TiO2 (Fd-3m, No. 227); GGA-PBEsol; theoretical VBM–CBM gap 3.3 eV [experiment: TiO2 (phase not stated): band gap 3.2 eV (pure)]
beta-Sb2O3, uniaxial [001] strain of -2.25%, laterally clamped; GGA-PBEsol (remark: without LO-TO splitting); highest optical phonon frequency at Γ 655 1/cm [experiment: unstrained Sb2O3 (Pccn): highest zone-centre phonon 683 cm⁻¹ (by Raman scattering)]